formula & symmetry & system & theory & remark & formation energy from the elements [eV atom⁻¹] & experiment \\
\hline
CdMnTe$_{2}$ & P$\bar{3}$m1 & - & revPBE & doubtful: it includes the strain energy of another functional's geometry & -0.2 & - \\
ordered In$_{0.75}$Al$_{0.25}$N & Cm & - & LDA & - & -0.7 & - \\
ordered Al$_{0.25}$Ga$_{0.75}$P$_{0.5}$As$_{0.5}$ & Pm & - & vdW-DF & - & -0.5 & - \\
ZrGeSi$_{4}$N$_{8}$ & Pm & - & r²SCAN & doubtful: it includes the strain energy of another functional's geometry & -1.0 & - \\
Li$_{2}$HgI$_{4}$ & P$\bar{4}$2m & - & PET-OMat-S (machine-learned potential) & - & -0.9 & - \\
Ba$_{3}$CdFe$_{2}$O$_{6}$ & C2/m & - & r²SCAN & doubtful: it includes the strain energy of another functional's geometry & -2.1 & - \\
PtS2 & P-3m1 & sheet, 1 layer & r2SCAN+rVV10 & doubtful: it includes the strain energy of another functional's geometry & -0.4 & - \\
Ba3SrF4Cl4 & I4mm & - & GGA-PBE & - & -3.3 & - \\
AgP2 & P21/c & - & GGA-PBEsol & - & 0.0 & formation enthalpy = -11 kcal/mol (298 K) \\
ordered In$_{0.5}$Ga$_{0.5}$Se & R3m & - & r2SCAN+D4 & doubtful: it includes the strain energy of another functional's geometry & -0.6 & - \\
MoP (molybdenum monophosphide) & P$\bar{6}$m2 & - & SevenNet-0 (machine-learned potential) & - & -0.6 & - \\
ordered Sn$_{0.5}$Si$_{0.5}$O$_{2}$ & C2 & - & SevenNet-0 (machine-learned potential) & - & -2.0 & - \\
ordered PtS$_{0.5}$Se$_{1.5}$ & P2/m & - & MS2 & doubtful: it includes the strain energy of another functional's geometry & -0.3 & - \\
WMoC & I$\bar{4}$m2 & - & PET-MAD-S 1.6 (machine-learned potential) & - & 0.0 & - \\
IrSi$_{2}$ & Fm$\bar{3}$m & - & LDA & doubtful: it includes the strain energy of another functional's geometry & -0.6 & - \\
Sc$_{2}$Ge$_{2}$S$_{5}$ & P$\bar{3}$m1 & sheet, 1-layer & rev-vdW-DF2 & - & -1.3 & - \\
ordered GaTe$_{0.5}$Se$_{0.25}$S$_{0.25}$ & P3m1 & - & PBE+D3(BJ) & - & -0.4 & - \\
ordered Al$_{0.25}$In$_{0.75}$P$_{0.25}$As$_{0.75}$ & Amm2 & - & GGA-PBEsol & - & -0.3 & - \\
CaIn$_{2}$Si$_{2}$ & P4mm & - & GGA-PBE & doubtful: it includes the strain energy of another functional's geometry & 0.1 & - \\
NiClI & R3m & sheet, 1-layer & revPBE & doubtful: it includes the strain energy of another functional's geometry & -0.3 & - \\
D019 yttrium trialuminide & P6$_{3}$/mmc & - & GGA-PBE & doubtful: it includes the strain energy of another functional's geometry & -0.4 & formation enthalpy = -186 kJ/mol (give or take 0.019, at 298 K, by high-temperature Calvet calorimetry) \\
In$_{3}$PAsSb & Cm & - & GGA-PBE & doubtful: it includes the strain energy of another functional's geometry & -0.2 & - \\
TaNbAs2O10 & Pmc21 & - & r²SCAN & doubtful: it includes the strain energy of another functional's geometry & -2.2 & - \\
SnPtS$_{2}$Se$_{2}$ & C2/m & - & PET-MAD-S 1.6 (machine-learned potential) & doubtful: it includes the strain energy of another functional's geometry & -0.5 & - \\